Ga₃Ti₅ (I4/mcm)
functional: DFT (PBEsol)
volume: 15.7 Å³ per atom
measured: Ga3Ti5 (P63/mcm): volume 16.55 Å³/atom (diffraction)

sphalerite zinc telluride, Cl_{Te} defect, doped with 3.7% chlorine
functional: DFT (r2SCAN)
calculated widest gap near the Fermi level: 1.473 eV
calculated gap between filled and empty levels: 0.000 eV
measured: undoped ZnTe (sphalerite, F-43m): band gap 2.2 eV

AuCu₃ (I4/mmm), (100) slab, t_film = 3.7 Å
functional: DFT (PBEsol)
surface energy: 1.64 J/m²

ClCr₂ISe₂ (Pmm2), two-dimensional (2D) nanosheet, 2 layers thick
functional: revTPSS
calculated band gap: 0.00 eV

PtTa₂ (I4/mmm), (001) slab, t_film = 12.7 Å
functional: DFT (PBEsol)
density of states within about 0.2 eV of the Fermi level: 1.052 states/eV per atom

AlMn₂Mo (P4/mmm), (110) slab, t_film = 8.3 Å
functional: DFT (r2SCAN)
remark: doubtful
surface energy: 1.88 J/m²

ordered Sn₀.₅Ge₀.₂₅Si₀.₂₅ (P3̄m1), neutral V_{Si} defect, 32-site supercell, all Δμ = 0 relative to the elemental phases
functional: DFT (r2SCAN)
defect formation energy: 0.00 eV

Cd6SSe4Te (C2), (100) surface, 19.4 Å film
functional: Stillinger-Weber (force field)
surface energy: 0.76 J/m²

AlCOY (P6₃mc), neutral V_{O} defect, 32-atom host supercell
functional: HISS
calculated widest gap near the Fermi level: 1.607 eV
calculated gap between filled and empty levels: 1.607 eV

Al₂C₄Ta₃Zr₃ (P3m1), neutral V_{Zr} defect (site 3 of 3), 36-atom host supercell
functional: r²SCAN+SOC
density of states within about 0.4 eV of the Fermi level: 0.298 states/eV per atom

Ta6VFe (I4/mmm), (100) surface, 8.9 Å film
functional: hybrid DFT (HSE06)
work function: 4.84 eV

Ge₂LaMnTi (I4̄m2)
functional: MACE-MPA-0 (machine-learned potential)
remark: without LO-TO splitting
top optical phonon: 246 cm⁻¹